Compound & Symmetry & System & Theory & Remark & Result & observed \\
\hline
rhombohedral NbErO2 & R-3m & - & PBEsol & - & a 3.230 Å; c-axis lattice parameter 15.61 Å; calculated density 10.32 g cm⁻³; mean distance to the closest neighbouring atom 2.260 Å & - \\
rhombohedral CoIr2Ru2 & R3m & +4.5% uniaxial strain along [0001] & r²SCAN & - & magnetic moment per atom 0.46 μ_B/atom & - \\
zinc blende ZnS & - & +0.5% uniaxial strain along [110] & PBE & - & strain energy 0.113 meV/atom; stress along the uniaxial loading direction (positive for tension) 0.450 GPa & - \\
Ga4TeSSe2 & - & 2D slab & r²SCAN & doubtful & electron affinity χ 3.89 eV & - \\
Cu2WS2Se2 & - & sheet & GLLB-SC & - & CBM effective mass 1.14 m0 & - \\
monoclinic BiYLi2S4 & C2/m & - & SevenNet-l3i5+D3(BJ) (machine-learned potential) & - & average volume per atom 20.0 Å3/atom & - \\
orthorhombic ordered CuBr0.5I0.5 & Pmc2_1 & - & PBE & - & G_VRH 12.91 GPa; E_Hill 34.94 GPa; orientationally averaged effective hole mass (harmonic average) 0.531 m0 & - \\
orthorhombic GeO2 (germanium dioxide) & C222_1 & - & SevenNet-0+D3(BJ) (machine-learned potential) & - & average volume per atom 16.0 Å3/atom & GeO2 (P42/mnm): volume 9.22 Å³/atom (diffraction) \\
orthorhombic SnTiO4 & Pnc2 & -2.4% uniaxial strain along [010] & PBE & doubtful & orientationally averaged effective hole mass (harmonic average) 1.763 m0 & - \\
MgCdZn2O4 & Amm2 & +1% uniaxial strain along [100] & PBE & - & a 3.388 Å; unit-cell edge length b 7.959 Å; c-axis lattice parameter 8.335 Å; calculated density 4.898 g cm⁻³; mean distance to the closest neighbouring atom 2.018 Å; shortest Zn–neighbor distance in the first coordination shell 1.995 Å & - \\
Ni3Pt2Mn & P4/mmm & - & LAK & - & electronic density of states near the Fermi level (within about 0.2 eV) 0.601 states/eV per atom; spin polarization P close to the Fermi level -50.49 %; largest on-site spin moment 3.701 Bohr magnetons & - \\
Y2BiO2 & I4/mmm & +1.5% biaxial strain in the (001) plane & PBEsol & - & softest optical mode frequency at q = 0 (negative if unstable) 57.97 cm^-1 & - \\